CdZnSSe (space group Pm)
functional: HSE
calculated widest gap near the Fermi level: 1.852 eV
calculated gap between filled and empty levels: 1.852 eV
measured: Cd0.5Zn0.5S0.5Se0.5 (wurtzite, P63mc): band gap = 2.43 eV (film, 300 K, optical transmission)

Sc5SiS5 (space group C2/m), neutral S on the Si site, relative to the pure elements, supercell of 44 atoms
functional: PET-OMAD-S (machine-learned potential)
formation energy: -2.87 eV